Calculated properties

formula; symmetry; case; functional; remark; result; expt.
Sc2Nb3Si3; Amm2; -; r²SCAN+rVV10; -; "shear modulus 94 GPa; Young's modulus 234 GPa"; -
scheelite-type LuVO4; -; -; r²SCAN; -; bulk modulus 166 GPa; LuVO4 (I41/amd): bulk modulus 147 GPa (powder, high-pressure X-ray diffraction in methanol-ethanol)
HfP2O7; P21/c; -; HSE; -; calculated band gap 7.12 eV; -
ScSbS3; Pnma; -; r²SCAN+D4; -; bulk modulus 37 GPa; -
AlTi4Te8; F-43m; -; r²SCAN+rVV10; -; "density 5.76 g/cm³; energy above competing phases 7 meV/atom; cohesive energy 4.13 eV/atom"; -
W2B; I4/mcm; -; r²SCAN; -; formation energy -0.27 eV per atom; formation enthalpy -87 kJ/mol (single crystal)
ScGa15Mo8O48; Fmm2; -; r²SCANh; -; formation energy -2.06 eV per atom; -
LiBa4CaSi8B4O28; Cm; (010) face; r²SCAN; perhaps lowered by a distortion; surface energy 0.91 J/m²; -
Li2ZnSnS4; I-42m; (001) face; r²SCAN+rVV10; -; surface energy 0.63 J/m²; -
Lu16Bi15NbO48; P1; (10-1) face; r²SCAN; may be polar; surface energy 0.74 J/m²; -
ZnAlAsSe; R3m; Pd-on-Al substitution; the study of a defect (r²SCAN, against HSE06's band edges); -; defect's formation energy in mid-gap, under the growth that favours it 2.63 eV; -
Ni2Be; I4/mmm; -; GGA-PBEsol; -; formation energy -0.32 eV per atom; -
Ti3N2; R-3c; F at an interstitial site; r²SCAN; -; "binding energy of one added F atom 2.90 eV; volume that one added F atom takes up 4.1 Å³; change of the cell's net moment with one F atom added 0.00 μB"; -
YRh2Sn; I4/mmm; (213) face; r²SCAN; -; surface energy 1.32 J/m²; -
Ge12Sb14OTe32; P1; without spin polarization; r²SCAN+rVV10; -; calculated least direct gap 0.36 eV; -
BiFeO3; R-3; -; r²SCAN+U; -; formation energy -1.47 eV per atom; -
CNAS (Ca3Al3NbSi2O14); -; -; r²SCAN; -; volume 11.9 Å³ per atom; -
NiSbSe; P213; (100) face; RPBE; -; adsorption energy of H by RPBE 0.23 eV; -
cubic GeTe; -; -; r²SCAN; -; "density 6.23 g/cm³; energy above competing phases 70 meV/atom; cohesive energy 3.07 eV/atom"; "density 6.14 g/cm³ (halite); GeTe (R3m): cohesive energy 589 kJ/mol (heats of formation)"
Ti4Cu2O; Fd-3m; -; r²SCAN; -; "density 6.02 g/cm³; energy above competing phases -38 meV/atom; cohesive energy 5.15 eV/atom; states at Fermi level 0.56 per eV per atom"; -
Sr3Cu3Zn; Imm2; -; r²SCAN; -; formation energy -0.08 eV per atom; -
Hg8Zn7VO16; C2/m; -; r²SCANh; -; formation energy -1.05 eV per atom; -
CaCdGa; Pnma; -; r²SCAN+rVV10; -; "mean surface energy of the equilibrium shape 0.965 J/m²; share of the equilibrium shape on its main form of face 39 %; flatness of the equilibrium shape 1.1; elongation of the equilibrium shape 1.14; sphericity of the equilibrium shape 0.94; formation energy of a 5 nm particle -0.291 eV per atom"; -
WRu2Zn; Fm-3m; (221) surface; r²SCAN; -; work function 4.54 eV; -
CsLaCdS3; Cmcm; -; HSE; -; calculated band gap 3.64 eV; -
TaVW; Imma; (103) surface; r²SCAN; -; work function 4.29 eV; -
HgSb2; I4122; -; r²SCAN+rVV10; -; volume 31.6 Å³ per atom; -
CaSnSiO5; C2/c; -; HSE; -; formation energy -2.59 eV per atom; -
FeSc3O6; R-3; neutral O-site vacancy, μ_O at the O-rich limit; r²SCAN; -; formation energy 5.19 eV; -
ZnSb2O6; P42/mnm; (100) surface; r²SCAN; with the H2O split; "adsorption energy of H2O on a metal or metalloid ion -1.67 eV; adsorption energy of H2O on a metal or metalloid ion less that of NH3 0.10 eV"; -
ThPt2; I4/mmm; -; r²SCAN+rVV10; -; bulk modulus 166 GPa; -
CaZnOS; P63mc; -; r²SCAN+rVV10; no self-trapped carrier was found; hole self-trapping energy 0.00 eV; -